Crystal  Space group  Case  experiment  Theory  Remark  Result
NaLuTe₂  R-3m, rhombohedral  -  -  MS0  -  hole effective mass m_h* harmonically averaged over directions 0.321 m0
Cs₄Au₂BiSb  Amm2, orthorhombic  -  -  PBEsol  without LO-TO splitting  highest phonon wavenumber at q = 0 (without LO–TO splitting) 168 cm^-1
Sn3Si5  R3m  at 2 GPa  -  r2SCAN  -  lattice parameter a 4.114 angstrom; c lattice constant 40.44 angstrom; ρ_calc 4.173 g/cm³; ⟨d_NN⟩ 2.482 angstrom; minimum first-shell distance around Sn 2.544 angstrom; first-shell Sn bond distance (max.) 2.588 angstrom
gray tin (elemental tin)  -  -  -  EV93  -  DOS within ~0.4 eV of E_F 0.056 states/eV per atom
chalcopyrite magnesium silicon arsenide  -  biaxial ε_∥ = +1.6%, (100) plane  -  PBEsol  without LO-TO splitting  highest phonon wavenumber at q = 0 (without LO–TO splitting) 382 cm^-1
δ1-molybdenum mononitride  -  -  a = 2.87, c = 2.81 Å (Bh); MoN (hexagonal): density 9.18 g/cm³ (theoretical density)  r2SCAN  -  lattice parameter a 2.862 angstrom; c lattice constant 2.841 angstrom; ρ_calc 9.063 g/cm³; ⟨d_NN⟩ 2.179 angstrom; minimum first-shell distance around N 2.179 angstrom; first-shell N bond distance (max.) 2.179 angstrom
HgGaI₄  P-1, triclinic  -  -  r2SCAN+D3(BJ)+SOC  -  volume 39.1 Å3/atom
MgNb2Ni3  P4/mmm  +0.8% biaxial strain in the (001) plane  -  LDA  -  calculated VBM–CBM gap 0.00 eV
TaNb₃VN₅  P3m1, trigonal  -  -  TM  -  calculated VBM–CBM gap 0.00 eV
Sr₂NiAuP₂  P-6m2, hexagonal  -  -  PET-OMat-S (machine-learned potential)  -  B_0 70 GPa
KRb3I4Br2Cl2  P1  -  -  MGGAC  doubtful  conduction-band effective mass 1.11 m0
In₃Ga₂Al₂P₇  R3m, rhombohedral  -  -  PBEsol  -  formation enthalpy -0.34 eV per atom
LaCuAu₂  I4/mmm, tetragonal  -  -  PET-OMat-S (machine-learned potential)  -  volume 21.8 Å3/atom
Al2TaNbO8  Immm  -  -  MACE-MPA-0+D3(BJ) (machine-learned potential)  -  modulus of rigidity (Hill average) 109.8 GPa; Young's modulus E in the Hill approximation 280.8 GPa; largest normal-mode wavenumber at the simulation cell's Brillouin-zone center 812.3 cm^-1; Poisson's ratio ν_H in the Hill approximation 0.279; aggregate compressional wave velocity V_P 7.709 km s⁻¹; S-wave velocity of the polycrystalline material 4.272 km s⁻¹
TiMoN₂  Pmmn, orthorhombic  -  -  WC  -  DOS within ~0.2 eV of E_F 0.212 states/eV per atom
LaZrPt₂Ge₂  P-3m1, trigonal  -  -  PBEsol  -  volume 19.6 Å3/atom
CsZnBiF₆  P312, trigonal  -  -  HISS  without LO-TO splitting  highest phonon wavenumber at q = 0 (without LO–TO splitting) 450 cm^-1
CsGeSbI₆  P312, trigonal  at 1 GPa  -  HSE06  -  calculated E_g^dir 3.005 eV
Ti₃Zn₂In  P4/mmm, tetragonal  -  -  PBEsol  without LO-TO splitting  highest phonon wavenumber at q = 0 (without LO–TO splitting) 248 cm^-1
2H-BaNiO3  P63/mmc  +3% biaxial strain in the (0001) plane, other dimensions held  -  r2SCAN  without LO-TO splitting  highest phonon wavenumber at q = 0 (without LO–TO splitting) 630 cm^-1
Rb₂CuAuC₄  Pmmm, orthorhombic  -  -  AM05  -  B_0 29 GPa
Nb3Ru2Mo2  R-3m  -  -  PBEsol  -  DOS within ~0.2 eV of E_F 0.949 states/eV per atom; modulus of rigidity (Hill average) 99.01 GPa; Young's modulus E in the Hill approximation 262.1 GPa; stiffness matrix element C11 381.0 GPa; stiffness matrix element C12 187.6 GPa; stiffness matrix element C13 181.4 GPa
GeSi₃C₃Sn  Pm, monoclinic  -  -  r2SCAN  -  lattice parameter a 5.663 angstrom; length of lattice vector b 3.351 angstrom; c lattice constant 5.884 angstrom; ρ_calc 4.635 g/cm³; ⟨d_NN⟩ 1.978 angstrom; cell angle beta (conventional cell) 90.03 deg
V4InC2As  P-6m2  -  -  r2SCAN+D3(BJ)-ATM  -  volume 12.4 Å3/atom
Pb₂CaSnTe₄  P2/m, monoclinic  -  -  PET-OMat-S (machine-learned potential)  -  modulus of rigidity (Hill average) 20.19 GPa; Young's modulus E in the Hill approximation 51.87 GPa; Poisson's ratio ν_H in the Hill approximation 0.284; aggregate compressional wave velocity V_P 3.196 km s⁻¹; S-wave velocity of the polycrystalline material 1.754 km s⁻¹; Debye temperature from elastic constants 179.2 K
3C-carborundum  F-43m, cubic  biaxial ε_∥ = +0.5%, (110) plane  -  PBEsol  -  strain energy 0.898 meV/atom; average in-plane normal stress (+ tensile, − compressive) 2.763 GPa
LaYO₂H₂  P-4m2, tetragonal  periodic 2/2 multilayer  -  PBEsol  -  volume 13.3 Å3/atom
RbLuS2  P63/mmc  -  -  LDA  -  lowest ω_opt(Γ) (< 0 if imaginary) 39.35 cm^-1
CuPS₃  P4₂/mnm, tetragonal  -  -  r2SCAN  -  volume 21.1 Å3/atom
ordered Zr₀.₅Ti₀.₅CoCuIn  P-4m2, tetragonal  biaxial ε_∥ = +1.6%, (110) plane  -  LDA  -  DOS within ~0.2 eV of E_F 0.915 states/eV per atom; strain energy 3.950 meV/atom; average in-plane normal stress (+ tensile, − compressive) 2.880 GPa
NaH₂N  P-42₁m, tetragonal  biaxial ε_∥ = -1.5%, (001) plane  unstrained NaH2N (Fddd): highest zone-centre phonon 3261 cm⁻¹ (powder, 295 K, Raman spectroscopy)  PBEsol+D3(BJ)  without LO-TO splitting  highest phonon wavenumber at q = 0 (without LO–TO splitting) 3192 cm^-1
Rh₄SbAs₃Se₄  R3, rhombohedral  -  -  r2SCAN+SOC  -  volume 18.4 Å3/atom